Computed values

formula	symmetry	system	method	remark	magnetic moment [μB/atom]	lab value
SeTeV	-	nanosheet, +1.5% uniaxial strain in its plane, at right angles to a shortest lattice vector	LDA	-	0.2	-
FeNi₂Pt	Pmmm, #47	-	PBEsol	-	1.1	-
AgCo	P-6m2	-	SCAN	-	0.9	-
KMnFeF6	C2/c	-	r2SCAN	-	0.0	-
S₃Se₃VZr₂	P3m1, #156	-	PBEsol	-	0.1	-
Co₂PdPt	Cmmm, #65	spins ferromagnetic	TPSS	-	1.1	-
FeSe (ferrous selenide)	Cmme, #67	-1.2% biaxial strain in the (001) plane	LAK	-	0.0	-
BFeNi	Ima2, #46	+1.2% uniaxial strain along [010]	PBEsol	-	0.7	-
Sr2CoReO6	I4/m	-	PBE+U	not the ground state	0.2	-
AgMn₇O₁₂Rh₂	C2, #5	-	r2SCAN	-	1.5	-
O₆PbRu₂Sr	Pmn2₁, #31	-	r2SCAN	-	0.4	-
CeGa₂SbTi₂	P4mm, #99	at 2 GPa	SCAN	-	0.2	-
MnS (manganese monosulfide)	P6₃/mmc, #194	at 10 GPa	LDA	-	0.0	-
K₆Mn₂Na₈O₉	P3̄, #147	-	PBE+U	-	0.4	-
Fe3BiO8	R-3m	-	PBE	-	0.4	-
NaFeO₂ (sodium ferrite)	C2/m, #12	+1% biaxial strain in the (001) plane	PBEsol+U	-	0.0	unstrained NaFeO2 (R-3m): saturation moment per atom 1.25 μB (in a saturating field, pulsed-field magnetization to 25 T)
L10 FeNi	P4/mmm, #123	-	PBEsol	-	1.6	FeNi (alloy, Fm-3m): saturation moment per atom 1.64 μB (magnetic induction)
Co2Pd3GeSb	Fd-3m	-	PBE	-	0.0	-
CaGa₂Ti₂	P4/nmm, #129	on the lattice of CaTi2Pb2	PBE	doubtful	0.4	-
HfZrVO6	P3m1	-	PW91	-	0.1	-
MnI2	C2/m	-	SCAN	-	0.0	-
double perovskite Ba2NiMoO6	Fm-3m	at 4 GPa	r2SCAN	-	0.2	-
As₁₂Gd₁₄Sn₃	R3, #146	-	PBE+U	-	3.6	-
MnNiP	P6̄2m, #189	-1.2% biaxial strain in the (0001) plane	PBE	-	0.7	-
Fe2AuGa	Fm-3m	-	PBEsol	-	1.1	-
TaTe₈V	P422, #89	+1.2% biaxial strain in the (110) plane	PBE	-	0.1	-
HfMoO₆Ti	Imm2, #44	-	PBE	-	0.2	-
Al₃Cr₁₂Hf	P4/mmm, #123	-	PBE	-	0.6	-
Hf₂O₈TiV	Cm, #8	-	PBE	-	0.1	-
cubic BaFeO₃	-	spins ferromagnetic	PBE	-	0.7	BaFeO3 (cubic perovskite, Pm-3m): saturation moment per atom 0.7 μB (powder, in a saturating field, magnetisation)
Mn₂P (dimanganese phosphide)	P6̄2m, #189	spins ferromagnetic	PBE	-	1.1	-
Ni	Fm-3m	-	PBE	-	0.6	saturation moment per atom 0.616 μB (near 0 K)